Within rVV10, TaZr2TiSe8 in P2/m, No. 10 is found to have a heat of formation of -1.09 eV/atom.

Within MACE-MPA-0 (machine-learned potential), Ti2V4Pd3 in Fmm2 is found to have a bulk modulus K of 141 GPa.

Within HSE06+D3(BJ), Si_W in tungstenite (WS2) in P63/mmc, No. 194 (1 in 8) is found to have a calculated largest gap near EF of 0.901 eV and a calculated highest occupied to lowest unoccupied eigenvalue gap of 0.000 eV. Measurements on undoped WS2 (P63/mmc) find a band gap of 1.49 eV (scanning tunnelling spectroscopy).

Within r2SCAN, MnCrNb2 in P4/mmm, No. 123 is found to have a lattice parameter along the a axis of 4.340 angstrom and a lattice parameter c of 3.066 angstrom.

Within r2SCAN, a neutral S vacancy in BaZnS2O8 in P-3 (36-atom cell, from the pure elements) is found to have an E_form of 13.74 eV.

Within PBEsol, a (001) film of Y4Ga2N (about 15 Å thick (on the ordered crystal's own axes), with In for the outermost Y) is found to have a WF of 3.62 eV.

V_Al^{0} in Sn2AlHf5 in C2/c, No. 15 (32-atom cell, from the pure elements) was studied in PBEsol, where its E_form equals 3.68 eV.

ReSeTe(001) in F-43m, No. 216 (5.1 Å film) was studied in r2SCAN, where its calculated electronic band gap equals 0.00 eV.

Within HSE06, PdRh8(100) in I4/mmm, No. 139 (8.0 Å film) (remark: doubtful: it includes the strain energy of another functional's geometry) is found to have a surface energy γ of 2.48 J/m².

Ge_C (next to 3 Ta and 3 Ti) in V2Ti2Ta3C7 in R-3m, No. 166 (14.3% Ge) was studied in PBEsol, where its mean density of states in a window of roughly ±0.4 eV centred on EF equals 0.421 states/eV per atom.

Within HSE06, Ru2SbAsS2 in P21, No. 4 is found to have a volume per atom of 17.1 Å³ per atom.

The (100) surface of Cu2SnTe3 in Imm2 (8.6 Å film) was studied in r2SCAN+SOC, where its mean density of states in a window of roughly ±0.2 eV centred on EF equals 0.477 states/eV per atom.

ZnRu2La2 in Immm, No. 71 was studied in r2SCAN, where its mean density of states in a window of roughly ±0.4 eV centred on EF equals 0.688 states/eV per atom.

Al4InSb5 in I-4m2, No. 119 was studied in MGGAC, where its harmonic mean of the directional hole effective masses equals 0.267 m_0.

Within rMS-RPBEl, Ge3Si in Pmc21, No. 26 is found to have a calculated lowest direct band-gap energy E_dir of 0.361 eV.

Within HISS, a (0001) film of Zr3In (about 10 Å thick, with Pb for the outermost In) is found to have a WF of 4.13 eV.

Within HSE06, Ga4CuAg in P4/mmm, No. 123 (remark: doubtful: it includes the strain energy of another functional's geometry) is found to have a heat of formation of -0.01 eV/atom.

Within LDA, P_O (site 2 of 3) in SnSrO3 in P21/m, No. 11 (1 in 18) is found to have a total magnetic moment per cell of 0.999 μB and a maximum spin magnetic moment on a single atom of 0.287 μB.

Within WC, Fe5Si3 in P63/mcm is found to have a mean density of states in a window of roughly ±0.4 eV centred on EF of 0.855 states/eV per atom, a spin polarization ratio near the Fermi energy of -42.46 % and a maximum spin magnetic moment on a single atom of 1.756 μB. Experimentally, it has an ordered moment of 1.05 μB (D8_8 (Mn5Si3 type), for Fe, 0 K, 4d site).

I substituting for Te (site 2 of 2) in W2S2SeTe in P3m1 (1 in 6) was studied in r2SCAN+rVV10, where its lattice parameter along the a axis equals 3.285 angstrom, its lattice parameter c equals 26.18 angstrom, its average distance from the impurity site to the 3 nearest atoms equals 2.738 angstrom and its atomic volume change ΔΩ/Ω0 equals -0.271 %.

Br_S (site 5 of 5) in Zn4Cd4S5Te3 in P3m1, No. 156 (1 in 15) was studied in r2SCAN+rVV10, where its substitutional energy equals 0.91 eV.

A neutral Ni vacancy in IrNiCu2Al4 in Cmm2 (32-atom cell) was studied in r2SCAN, where its mean density of states in a window of roughly ±0.4 eV centred on EF equals 0.279 states/eV per atom.

CuLaCaTe3(001) in P21/m, No. 11 (9.6 Å film) was studied in HSEsol (remark: doubtful: it includes the strain energy of another functional's geometry), where its surface energy γ equals 0.29 J/m².

Within rVV10, As_O (site 3 of 4) in Bi2SrO4 in C2/m, No. 12 (1 in 16) is found to have a substitutional energy of 4.82 eV.

Al_Ti in MoSi2-type PdTi2 in I4/mmm, No. 139 (1 in 18) was studied in PET-MAD-S 1.6 (machine-learned potential), where its substitutional energy equals -0.27 eV.

V_Ca^{0} (next to 6 Ag and 12 Zn) in Zn5Ag5Ca2 in Pmmm, No. 47 (24-atom cell) was studied in HSE06, where its mean density of states in a window of roughly ±0.4 eV centred on EF equals 0.367 states/eV per atom.

Within PBEsol, Mg substituting for Sc in ScIr3B2 in P6/mmm (16.7% Mg) (remark: doubtful: the cell's symmetry or starting geometry may have kept it from a lower structure) is found to have a mean density of states in a window of roughly ±0.4 eV centred on EF of 0.302 states/eV per atom.

Ta_As^{0} (5-fold site) in TaAs2 in C2/m, No. 12 (36-atom cell) was studied in HSE06, where its calculated highest occupied to lowest unoccupied eigenvalue gap equals 0.000 eV.

Within HSE06, In5PAs3Sb(100) in Imm2, No. 44 (8.7 Å film) (remark: doubtful: it includes the strain energy of another functional's geometry) is found to have a surface energy γ of 0.50 J/m².

Ag4PdLiPt10 in Cmmm, No. 65 was studied in PET-OMat-S (machine-learned potential), where its heat of formation equals -0.10 eV/atom.

Ge3SeTe2(11-20) in P3m1, No. 156 (8.2 Å film) was studied in r2SCAN, where its mean nearest-neighbour (NN) spacing equals 2.664 angstrom, its slab thickness between the outermost nuclei equals 6.418 angstrom and its shortest interatomic contact equals 2.472 angstrom.

Within HSE06, IrB2(100) in Pmmn, No. 59 (6.3 Å film) is found to have a calculated electronic band gap of 0.00 eV.